Simulation summary

SeO2 [Pmc21] (ε_biax = -0.75% in the (100) plane) was studied in MACE-MPA-0+D3(BJ) (machine-learned potential), where its volume equals 14.6 Å³ per atom. Experimentally, unstrained SeO2 (P42/mbc) has a volume of 14.65 Å³/atom (173 K, diffraction). rhombohedral BiFeO3 was studied in MACE-MPA-0 (machine-learned potential), where its volume equals 13.1 Å³ per atom. As measured, it has a volume of 12.36 Å³/atom (296 K, diffraction). ScNaS2O8 [C2/m] was studied in r2SCAN, where its volume equals 12.9 Å³ per atom. Within r2SCAN, CrRh2Pb [I4/mmm] (ε_biax = +2% in the (001) plane) is found to have a volume of 16.2 Å³ per atom. Within MACE-MPA-0 (machine-learned potential), Hf2Cr3Si [P63/mmc] is found to have a volume of 14.9 Å³ per atom. Within PBEsol, NiCu5 [Cmmm] (at 10 GPa) is found to have a volume of 10.6 Å³ per atom. Within LDA, Fe5Al3 [Cmmm] (uniaxial strain ε = -1.5% along [001]) is found to have a volume of 10.7 Å³ per atom. Within vdW-DF, Cd2HgSe3 [Imm2] is found to have a volume of 31.1 Å³ per atom. Within MS-B86bl, SrZrO3 [R3c] is found to have a volume of 14.3 Å³ per atom. Experiment gives SrZrO3 (Pnma) a volume of 13.79 Å³/atom (diffraction). ordered Mg0.5Zn0.5Pb2SnSe2S2 [Pm] was studied in PBEsol, where its volume equals 24.5 Å³ per atom. CaIn2PbCl6 [R3] was studied in PBEsol, where its volume equals 30.9 Å³ per atom. Nb7Co6 [R-3m] (under 8 GPa pressure) was studied in PET-OMAD-S (machine-learned potential), where its volume equals 13.3 Å³ per atom.